Computed values

- MgAl2Te4 (space group Fd-3m): r²SCAN+rVV10 (remark: without LO-TO splitting) highest Γ-point phonon frequency 318 1/cm
- RbHg2 (space group Imma): linear response in PBEsol λ 0.70
- PtCd2 (space group P4/mmm): r2SCAN D_calc 10.76 g/cm^3, energy relative to the most stable decomposition products -31 meV per atom, cohesive energy Ec 2.98 eV per atom, total DOS at the Fermi energy 0.28 per eV per atom
- AgHgSI (space group Pna21): r²SCAN+rVV10 D_calc 6.70 g/cm^3, energy relative to the most stable decomposition products -5 meV per atom, cohesive energy Ec 2.37 eV per atom; vs experiment: AgHgSI (high-temperature orthorhombic): density = 6.7 g/cm³ (X-ray density)
- CaSn (space group P4/mmm): PBEsol D_calc 4.93 g/cm^3, total DOS at the Fermi energy 0.35 per eV per atom
- CaAuH (space group P4/nmm): r2SCAN D_calc 7.62 g/cm^3, energy relative to the most stable decomposition products 44 meV per atom, cohesive energy Ec 3.29 eV per atom
- KSrP (space group P-62m): HSE06 theoretical band gap 1.50 eV
- CaMgAl (space group P-62m): r2SCAN E_form -0.17 eV per atom
- NaCl-type barium sulphide: r²SCAN+rVV10 with independent particles and HSE06's gap, at 589 nm birefringence Δn at 589 nm for a photon energy below the direct gap 0.000, refractive index at 589 nm (for photon energies below the direct gap) 2.19
- K2Na2CdP2 (space group R-3m): r²SCAN+rVV10 D_calc 2.31 g/cm^3, energy relative to the most stable decomposition products 63 meV per atom, cohesive energy Ec 2.19 eV per atom
- YbNi2P2 (space group I4/mmm): phonons alone in r²SCAN, at 300 K electron λ_mfp (300 K, r2SCAN) 11.7 nm
- ScNiAl2 (space group Cmcm): r2SCAN E_form -0.69 eV per atom
- BaZnAl2Si (space group I4mm): r2SCAN average volume per atom 21.5 Å³/atom
- CaCl2 (space group Pa-3): r2SCAN average volume per atom 25.9 Å³/atom; vs experiment: CaCl2 (Pnnm): volume = 28.09 Å³/atom (diffraction)
- Ca3SnH (space group Pm-3m): r2SCAN r2SCAN resistivity of a square wire of width 8 nm at room temperature 46.8 μΩ·cm
- BaGeP2S6 (space group P21): HSE06 theoretical band gap 3.35 eV
- Ti3Ru2CuSb3 (space group Imm2), temperature: 300: Boltzmann equation in PET-MAD (on a structure that the potential relaxed and DFT didn't) Tr(κL)/3 at room temperature (BTE, ML interatomic potential) 7.20 W m⁻¹ K⁻¹, MLIP-BTE lattice thermal conductivity κL in the best-conducting direction at room temperature 7.90 W m⁻¹ K⁻¹, smallest eigenvalue of κ_lat (ML potential, phonon BTE, T = 300 K) 6.60 W m⁻¹ K⁻¹, ratio of maximum to minimum directional lattice thermal conductivity at room temperature from the Boltzmann transport equation with a machine learning interatomic potential 1.20, average lattice thermal conductivity without isotope scattering at room temperature from the Boltzmann transport equation with a machine-learned interatomic potential 7.30 W m⁻¹ K⁻¹, avg. phonon linewidth/frequency (300 K, BTE, ML potential) 0.9 %
- Na2ZnGeSe4 (space group Pc): r²SCAN+rVV10 D_calc 4.17 g/cm^3, energy relative to the most stable decomposition products 27 meV per atom, cohesive energy Ec 3.20 eV per atom
- La2CO (space group R-3m): r2SCAN net magnetic moment μ 0.00 μB per atom
- hexagonal GST124: r²SCAN+D4 net magnetic moment μ 0.00 μB per atom
- Rb2NaScCl6 (space group Fm-3m): r²SCAN+rVV10 mean effective mass m* of the heavier charge carrier 3.90 m₀, electron–hole mass asymmetry (larger mean mass divided by smaller) 1.83
- Zr2Os5IrB (space group I4mm): r2SCAN D_calc 16.83 g/cm^3, energy relative to the most stable decomposition products 103 meV per atom, cohesive energy Ec 7.63 eV per atom, total DOS at the Fermi energy 0.79 per eV per atom
- NaAlSnSe4 (space group I-4): at 0 K, r²SCAN+rVV10 maximum rij^S 4.94 pm/V, max. n³r^S 59.3 pm/V, maximum clamped electro-optic figure of merit n³r/ε (ε along the field) 7.51 pm/V
- FeNiBe3 (space group Cmcm): r2SCAN D_calc 5.36 g/cm^3, energy relative to the most stable decomposition products 147 meV per atom, cohesive energy Ec 4.32 eV per atom, total DOS at the Fermi energy 0.33 per eV per atom
- In13N3 (space group R3m): r²SCAN+rVV10, from the Fermi surface mean intraband plasma frequency 5.55 eV
- Nb7MoC8 (space group Fm-3m): r2SCAN average volume per atom 11.1 Å³/atom
- InSb2S4Cl (space group C2/m): r²SCAN+rVV10 E_form -0.59 eV per atom
- calcium hafnium sulfide (CaHfS3) (space group Cmcm): PBEsol theoretical band gap 0.37 eV
- Li2MgGeS4 (space group I-4): HSE06 theoretical direct band gap 4.17 eV
- Ir3Pt4Cu2 (space group P-3m1): r²SCAN+rVV10 flat-surface absorptance averaged over the solar spectrum 21 %, plasmonic FOM (−Re ε/Im ε) at 633 nm 0.87, reflectivity at 633 nm 75 %, light transmittance τv of a layer of thickness 10 nm under daylight illumination 16 %, absolute reflectance anisotropy between polarizations at 633 nm 0 points, imaginary part of the interband dielectric function averaged over 800–2500 nm 76.7
- Tl2PtTiSe4 (space group I4/mcm): HSE06 theoretical band gap 0.99 eV
- BaPtBr4 (space group I4/mcm): rev-vdW-DF2 net magnetic moment μ 0.00 μB per atom